Simulation summary

When Hf2GeSi3 (space group Pmmn, orthorhombic) is calculated with r2SCAN, the computed VBM–CBM gap is 0.00 eV.
When Rb12Zn17SnS24 (space group C2) is calculated with r2SCAN, the enthalpy of formation is -1.12 eV per atom.
When hafnium titanium platinum boride (HfTi10Pt2B18) (space group Cmmm, orthorhombic) is calculated with a learned potential, on a structure that the potential relaxed and DFT didn't, the volume of the MLFF-optimized structure without DFT optimization is 9.50 Å^3/atom, the formation energy from a machine-learning potential on its own relaxed structure without DFT relaxation is -1.021 eV per atom and the energy relative to competing phases from a machine-learning potential, on a geometry optimized with the potential but not with DFT is 28 meV per atom.
We ran HSE06 on Na2Si(PO4)2 (space group P-3) and found that its computed VBM–CBM gap is 6.95 eV.
We ran r2SCAN+U on the (11-21) surface of Ba3NiTa2O9 (space group P-3m1) and found that its surface energy σ is 1.16 J m-2.
When LiMgCd3InO6 (space group C2/c, monoclinic) is calculated with r2SCAN, the theoretical density is 6.86 g/cm^3, the energy above the convex hull of competing phases is 40 meV per atom and the cohesive energy (E_coh) is 3.88 eV per atom.
We ran HSEsol on Al5Si18C20PN4 (space group Pm, monoclinic) and found that its computed VBM–CBM gap is 2.61 eV.
When cesium thallium fluoride (CsTlF3) (space group Fm-3m, cubic) is calculated with HSE06, the computed VBM–CBM gap is 3.19 eV.
We ran r2SCAN on Bi2(SO4)2(S2O3) (space group Cc, monoclinic) and found that its STH binding energy is 1.22 eV and its self-trapped hole level depth is 2.57 eV.
When iron gold silicide (Fe6Au2Si) (space group I4/mmm, tetragonal) is calculated with r2SCAN, the theoretical density is 10.81 g/cm^3, the energy above the convex hull of competing phases is 70 meV per atom, the cohesive energy (E_coh) is 4.43 eV per atom and the total density of states (TDOS) at EF is 0.38 per eV per atom.
We ran r2SCAN+rVV10 on the (201) surface of Ba8Ga3 intermetallic (space group C2/m, monoclinic) and found that its work function φ is 2.25 eV.
When tantalum aluminum carbide (Ta3AlC) (space group Cmcm, orthorhombic) is calculated with r2SCAN, the enthalpy of formation is -0.51 eV per atom.
We ran r2SCAN on ThPd8 (space group I4/mmm) and found that its enthalpy of formation is -0.49 eV per atom.
When Cs2NaGdHF5 (space group P3m1, trigonal) is calculated with an estimate of Ce³⁺'s light (r2SCAN+U ΔSCF and a learned potential's force constants), the estimated ΔE_Stokes(Ce³⁺) is 0.38 eV and the estimated PL linewidth of each Ce(III) doublet component at room temperature is 309 meV.
When the (10-10) surface of TaGa3 intermetallic (space group P6/mmm, hexagonal) is calculated with r2SCAN, the work function φ is 4.76 eV.
We ran r2SCAN on orthorhombic niobium oxyphosphate and found that its net magnetic moment μ is 0.00 μ_B/atom.
When calcium yttrium germanide (Ca5YGe3) (space group Imm2, orthorhombic) is calculated with PBEsol, the theoretical density is 3.21 g/cm^3 and the total density of states (TDOS) at EF is 0.52 per eV per atom.
When potassium calcium tantalum oxide (KCa2Ta3O10) (space group P-1, triclinic) is calculated with r2SCAN, the atomic volume is 13.9 Å^3/atom.
When hafnium vanadium oxide (HfV10O27) (space group P1, triclinic) is calculated with HSE06, the computed VBM–CBM gap is 3.12 eV.
When Sb2SiO5 (space group C2/c, monoclinic) is calculated with r2SCAN, the enthalpy of formation is -1.98 eV per atom.
We ran r2SCAN+rVV10 on Ge3I4Br2 (space group Fdd2) and found that its net magnetic moment μ is 0.00 μ_B/atom.
When sodium lanthanum gold oxide (NaLa2AuO6) (space group P2_1/c, monoclinic) is calculated with HSEsol, the net magnetic moment μ is 0.00 μ_B/atom.
We ran r2SCAN on yttrium diselenide (space group P4/nmm, tetragonal) and found that its net magnetic moment μ is 0.00 μ_B/atom.
We ran r2SCAN+rVV10 on α-quartz silica and found that its enthalpy of formation is -3.06 eV per atom. Experiment gives it a formation enthalpy of -910.9 kJ/mol, or -3.147 eV/atom (low quartz (α-quartz), 298 K).
We ran HSE06 on indium monotelluride (space group C2/m, monoclinic) and found that its computed smallest direct gap is 1.38 eV and its computed fundamental gap including spin–orbit effects is 1.29 eV. As measured, InTe (I4/mcm) has a band gap of 0.22 eV (polycrystal, optical absorption). As measured, InTe (tetragonal TlSe-type, I4/mcm) has a band gap of 0.4 eV (77 K, scanning tunnelling spectroscopy).
When CrCoB8 (space group P21212) is calculated with r2SCAN, the atomic volume is 7.3 Å^3/atom.
When silver hafnium fluoride (Ag5Hf2F13) (space group P-1, triclinic) is calculated with r2SCAN+rVV10, the theoretical density is 7.53 g/cm^3, the energy above the convex hull of competing phases is 10 meV per atom and the cohesive energy (E_coh) is 4.70 eV per atom.
We ran r2SCAN on Ba2Ti4O7N (space group I4/mmm) and found that its theoretical density is 5.53 g/cm^3, its energy above the convex hull of competing phases is 26 meV per atom, its cohesive energy (E_coh) is 6.48 eV per atom and its total density of states (TDOS) at EF is 0.17 per eV per atom.
We ran HSE06 on nickel aluminum oxide (Ni6Al2O9) (space group R-3, rhombohedral) and found that its enthalpy of formation is -1.93 eV per atom.
When Mo3ReSi8 (space group Pm) is calculated with r2SCAN, the computed VBM–CBM gap is 0.00 eV.
When KNaSrTeI2 (space group Ibam, orthorhombic) is calculated with r2SCAN+rVV10, the net magnetic moment μ is 0.00 μ_B/atom.
When Si3P4 (space group Pmn2_1, orthorhombic) is calculated with LAK, the computed smallest direct gap is 1.46 eV.